Calculated properties

Measurements on Ba3V2O8 (R-3m) at ambient pressure find a band gap of 3.8 eV (powder, diffuse reflectance).
Q: What does DFT (LDA) give for palmierite-type barium orthovanadate (under an applied pressure of 8 GPa)?
A: The computed smallest direct gap is 4.043 eV.

Task: estimate the DFT-HSE06 result for GeSi₁₁ (#156).
Answer: computed smallest direct gap 1.610 eV

Q: What does DFT-PBEsol give for AgNa₂O₂Rb (#58) (constrained to the RbNa₂AuO₂ lattice)?
A: The computed smallest direct gap is 1.904 eV.

As measured, NOTa (C2/m) has a smallest direct gap of 2.59 eV (powder, optical).
Q: What does optB88-vdW give for NOTa (#109)?
A: The computed smallest direct gap is 1.894 eV.